crystal  symmetry  system  experiment  method  remark  result
B2 AlCo  No. 221  -  -  DFT-PBE  without LO-TO splitting  highest-frequency Γ mode without LO–TO splitting 334 1/cm
B6MoTa2  No. 166  -  -  DFT-PBEsol  -  cell volume per atom 8.9 Å³/atom
MoN2Ta  No. 187  -  -  DFT-PBEsol  without LO-TO splitting  highest-frequency Γ mode without LO–TO splitting 612 1/cm
zinc-blende OZn  -  -1.2% biaxial strain in the (001) plane  OZn (P63mc): highest zone-centre phonon 552 cm⁻¹ (the silent B1 mode, at 10 K, by inelastic neutron scattering, on a single crystal)  DFT-PBE  without LO-TO splitting  highest-frequency Γ mode without LO–TO splitting 379 1/cm